Calculated properties

DFT (PBEsol) predicts that SnAu3 intermetallic (#139) has a mean atomic volume of 18.5 Å³/atom.

DFT (PBEsol) gives RuCuAl4 intermetallic (#11) (+1.5% uniaxial strain along [001]) (remark: doubtful) a mean transverse strain ε_trans of -0.409 %.

DFT (PBE) gives arsenopyrite iron arsenide sulfide (-2.25% biaxial strain in the (001) plane) (remark: doubtful) a hole conductivity effective mass (directional harmonic mean) of 1.486 m_0.

DFT (PBEsol) predicts that ZnCd3S2Se2 (#160) (-3% biaxial strain in the (11-20) plane) has a cell length a of 4.060 angstrom, a cell parameter along the c axis of 39.65 angstrom, a ρ of 5.336 g/cm3, a ⟨d_NN⟩ of 2.461 angstrom, a shortest bond length from Se to its first coordination sphere of 2.575 angstrom and a longest center-to-vertex distance in the Se coordination polyhedron of 2.591 angstrom.

In the lab, W0.5Mo0.5S2 (alloy, P63/mmc) at ambient pressure shows a band gap of 1.4 eV (photoluminescence at ambient conditions). PBEsol0 gives ordered W0.5Mo0.5S2 (#187) (at 3 GPa) a calculated bandgap of 1.80 eV.

DFT (PBEsol) predicts that ordered Zr0.75Ti0.25O2 (#121) (-2% biaxial strain in the (110) plane) has a strain perpendicular to the (110) plane of 2.597 %.

LAK predicts that PbGe9 (Imm2) (-1.5% uniaxial strain along [100]) has a D(E) averaged from about 0.2 eV below to about 0.2 eV above E_F of 0.043 states/eV per atom.

GLLB-SC gives Ruddlesden-Popper distrontium stannate (#139) (+2% biaxial strain in the (001) plane) a hole conductivity effective mass (directional harmonic mean) of 1.947 m_0.

GW (G₀W₀@PBE) predicts that Cu2GaAlO4 (P-3m1) has a calculated smallest valence-to-conduction band gap at the same k-point of 2.998 eV.

PBE+D3(BJ) gives HfPtS4 (P2/m) a mean atomic volume of 19.7 Å³/atom.

SevenNet-0 (machine-learned potential) predicts that Mn2Fe3PdNi4 intermetallic (#99) has a Voigt–Reuss–Hill shear modulus of 56.41 GPa, a Young's modulus (Voigt–Reuss–Hill average) of 148.4 GPa, an elastic stiffness c11 of 192.6 GPa, an elastic stiffness c12 of 61.40 GPa, an elastic stiffness c13 of 126.3 GPa and an elastic stiffness c33 of 255.0 GPa.

SevenNet-l3i5 (machine-learned potential) predicts that Ga2LuAlO6 (gallium lutetium aluminum oxide) (#146) (+2% uniaxial strain along [0001]) has a strain energy of 2.858 meV atom⁻¹ and a stress along the uniaxial loading direction (positive for tension) of 4.403 GPa.

DFT (PBEsol) gives Ba2PbSn3O9 (barium lead tin oxide) (#123) (at 5 GPa) a calculated bandgap of 1.11 eV.

r²SCAN+D4 gives AlGa2BN4 (#25) a hole conductivity effective mass (directional harmonic mean) of 1.486 m_0.

As measured, unstrained BP (F-43m) has a band gap of 2.1 eV (indirect). GW (G₀W₀@PBE) gives zinc-blende BP (F-43m) (-4.5% biaxial strain in the (111) plane) a calculated bandgap of 1.30 eV.

DFT-LDA gives FeLiSbO4 (#62) (remark: not the ground state; doubtful: it includes the strain energy of another functional's geometry) a formation enthalpy of -1.50 eV/atom.

EAM (force field) predicts that NiFe intermetallic (#69) (+2% uniaxial strain along [100], other dimensions held) has a strain energy of 3.354 meV atom⁻¹ and a stress along the uniaxial loading direction (positive for tension) of 4.613 GPa.

DFT (PBE) gives BAl6PAs6 (#44) a hole conductivity effective mass (directional harmonic mean) of 0.282 m_0.

PBE+D4 predicts that a two-dimensional structure of diantimony trisulfide (+0.8% uniaxial strain along a shortest lattice vector) has a strain energy of 0.400 meV atom⁻¹ and a uniaxial stress as force per unit width (positive for tension) of 0.596 N/m.

B3LYP gives GaIn3Te2Se2 (#156) (+3% biaxial strain in the (0001) plane, other dimensions held) (remark: doubtful: the step to a band edge, which was taken from another method's bands, may not hold here) a calculated bandgap of 0.25 eV.

DFT (PBE) predicts that W3VO8 (tungsten vanadium oxide) (#65) (remark: doubtful) has a mean atomic volume of 11.0 Å³/atom.

DFT-LDA gives a two-dimensional structure of Hf3S2Te3Se an electron work function of 5.09 eV.

Experimentally, CdSe (P63mc) has a shear modulus of 15.3 GPa, a Young's modulus of 50 GPa, a C11 of 74 GPa (single crystal, 298 K), a C12 of 46.1 GPa (wurtzite), a C13 of 39.3 GPa (hexagonal, single crystal, constant electric field) and a C33 of 83.66 GPa (hexagonal, class 6mm). Stillinger-Weber (force field) gives wurtzite cadmium(II) selenide (#186) a Voigt–Reuss–Hill shear modulus of 31.29 GPa, a Young's modulus (Voigt–Reuss–Hill average) of 78.57 GPa, an elastic stiffness c11 of 97.10 GPa, an elastic stiffness c12 of 33.84 GPa, an elastic stiffness c13 of 29.65 GPa and an elastic stiffness c33 of 101.3 GPa.

revPBE gives PbLi2GeTe4 (#82) a calculated smallest valence-to-conduction band gap at the same k-point of 0.691 eV.